Calculated properties

PBE gives SnS2 (space group I-42d) (-1.2% biaxial strain in the (001) plane) a softest optical mode frequency at q = 0 (negative if unstable) of 64.82 cm⁻¹ and a mean electronic dielectric constant ε_∞ of 5.284. Experiment gives unstrained SnS2 (P-3m1) an electronic permittivity of 5.7 (along c, infrared reflectivity).
rSCAN predicts that TlLiCl₃ (space group Fm3̄m, no. 225) has a ΔE_f of -1.1 eV/atom.
PET-OMAD-S (machine-learned potential) predicts that GeBi2Se2Te2 (space group I-4m2) has a cell volume per atom of 30 Å3/atom.
LDA gives CdZnTe₂ (space group P4̄m2, no. 115) (external pressure of 4.5 GPa) a cell volume per atom of 27 Å3/atom.
SevenNet-0 (machine-learned potential) predicts that B2 RhY (remark: without LO-TO splitting) has a highest optical phonon frequency at Γ of 113 cm⁻¹.
LDA gives CuTi (space group P4/nmm, no. 129) (-1.5% equibiaxial strain in (001)) a strain along the (001) plane normal of 1.884 %.
r2SCAN gives NiCoGe₂ (space group Pmm2, no. 25) a net magnetization of 0.2 μ_B/atom.
PBEsol predicts that ZrHfCaBaO₆ (space group Pmmm, no. 47) has a cell volume per atom of 14 Å3/atom.
PET-OMat-S (machine-learned potential) predicts that Sn2SSe (space group P4/mmm) has a cell volume per atom of 26 Å3/atom.
PBE predicts that Al₂ScLaO₆ (space group P4/mmm, no. 123) has an electron effective mass m* of 0.76 m_e.
r2SCAN gives MgGeAs2 (space group Pna21) a calculated density of 4.141 g/cc, an average nearest-neighbor distance of 2.469 Å, a unit-cell parameter a of 7.017 Å, a length of lattice vector b of 8.380 Å, a length of lattice vector c of 6.732 Å and a mean As-site bond distance (CN = 4) of 2.528 Å.
r2SCAN gives KRbInLiCl6 (space group F-43m) an electron effective mass m* of 0.55 m_e.
PET-OMat-S (machine-learned potential) gives InN (space group P6₃/mmc, no. 194) a cell volume per atom of 13 Å3/atom. In the lab, InN (P63mc) shows a volume of 15.39 Å³/atom (diffraction).
MACE-MPA-0 (machine-learned potential) predicts that BiBa₄Sb (space group Cmmm, no. 65) has a ΔE_f of -0.8 eV/atom.
PBEsol gives Ti₈Si₅Ge₃ (space group P2/m, no. 10) (+3% uniaxial strain parallel to [001]) a N(E) within ~0.4 eV of E_F of 0.573 states/eV per atom, an energy relative to the unstrained structure of 6.115 meV per atom and a σ (uniaxial, tension positive) of 4.698 GPa.
PBEsol gives YAlO3 (space group R-3c) (+0.75% biaxial strain in the (0001) plane) a calculated lowest direct bandgap of 4.992 eV.